Ba2HFI2 [P-4m2], +1.6% uniaxial strain along [110], other dimensions held
functional: DFT (r2SCAN)
computed band gap: 4.12 eV

Sn₄SrSe₅ [Immm, No. 71], uniaxially strained by -3% along [010], zero transverse strain
functional: hybrid DFT (HSE06)
computed band gap: 0.35 eV

CuScO2 [Pna21]
functional: LMBJ
computed band gap: 1.48 eV
lab value: CuScO2 (phase not stated): band gap = 3.5 eV

In₄NP₂As [Amm2, No. 38]
functional: rSCAN
computed band gap: 0.00 eV

AlGaN₂ [R3̄m, No. 166]
functional: rSCAN
computed band gap: 2.96 eV

Pd₂GeSi [Pmc2₁, No. 26]
functional: DFT (LDA)
computed band gap: 0.00 eV

Zr₃HfO [Pm3̄m, No. 221]
functional: SCAN
computed band gap: 0.00 eV

PdKCsI₄ [Pmmm, No. 47]
functional: hybrid DFT (HSE06)
computed band gap: 1.94 eV

AlGa₂P₃ [I4̄m2, No. 119], (001) biaxial strain, ε = +2%
functional: DD-r²SCANH
computed band gap: 2.12 eV

CdS (cadmium sulfide) [P4₂/mnm, No. 136]
functional: DD-r²SCANH+SOC
computed band gap: 2.87 eV
lab value: CdS (greenockite, P63mc): band gap = 2.4 eV

BaTl2 [Imma]
functional: hybrid DFT (HSE06)
computed band gap: 0.00 eV

Cs₃PS₃ [R3m, No. 160]
functional: evGW0@r²SCAN
computed band gap: 4.22 eV

ZnIrY [Cmcm, No. 63]
functional: HISS
computed band gap: 0.00 eV

In₅P₃As₂ [I4̄m2, No. 119]
functional: DFT (LDA)
computed band gap: 0.18 eV
lab value: In5P3As2 (alloy, F-43m): band gap = 0.93 eV (film, 4 K, photoluminescence)

GaSnAgF₆ [P312, No. 149], at 20 GPa
functional: DFT-PBEsol
computed band gap: 1.87 eV

AlSiP [Cm]
functional: GW (G0W0 from r²SCAN)
computed band gap: 1.72 eV

Ge₅C [I4̄m2, No. 119]
functional: GFN1-xTB (tight binding)
computed band gap: 0.00 eV

H₂HgF₄ [C2/m, No. 12], at 1.5 GPa
functional: HSE06+D3
computed band gap: 4.32 eV

HgAg₂Cl₂Br₂ [C2, No. 5]
functional: GW (G0W0 from r²SCAN)
computed band gap: 2.95 eV

CuSrBaAs₂ [Cmc2₁, No. 36], shear strain of +1.5% between the [001] and [010] directions
functional: BEEF-vdW
remark: doubtful: it relaxed to a cell whose proportions differ from the given one's by over 8%
computed band gap: 0.00 eV

Zn₂Cd₂TeS₃ [Cm, No. 8]
functional: hybrid DFT (HSE06)
computed band gap: 1.27 eV

TaTi3C2Si2 [Pmm2]
functional: r²SCAN+SOC
computed band gap: 0.00 eV

Ni₂Gd₂GeSi [P6̄m2, No. 187]
functional: PBEsol+DMFT
remark: 4f levels left out
computed band gap: 0.00 eV

Mn₈BC₃ [P422, No. 89]
functional: hybrid DFT (HSE06)
computed band gap: 0.00 eV

Ti₂Ag₄SeSTe₄ [Cm, No. 8]
functional: DFT (r2SCAN)
computed band gap: 0.34 eV

chalcostibite CuSbS2 [Pnma]
functional: r²SCAN0
computed band gap: 2.44 eV
lab value: optical gap = 1.4 eV (taken as an indirect edge, at an unstated temperature, by diffuse reflectance, on a powder)

ZnSn₂HgSe₄ [C2/m, No. 12]
functional: hybrid DFT (HSE06)
computed band gap: 0.00 eV

Si₅C₃ [I4̄2m, No. 121], uniaxially strained by +3% along [001], zero transverse strain
functional: MS-PBEl
computed band gap: 0.50 eV

RhLa [P2₁/m, No. 11]
functional: HSE12+SOC
computed band gap: 0.00 eV

Sr2ScO3Cl [P4/nmm], +3% uniaxial strain along [110]
functional: hybrid DFT (HSE06)
computed band gap: 5.46 eV

La2InSn3Al4 [Amm2], on the lattice of La2InGa3Al4
functional: hybrid DFT (HSE06)
computed band gap: 0.00 eV

NiWO4 [P2/c], -0.75% biaxial strain in the (010) plane
functional: optB88-vdW
remark: not the ground state
computed band gap: 0.62 eV
lab value: unstrained NiWO4 (wolframite, P2/c): band gap = 2.97 eV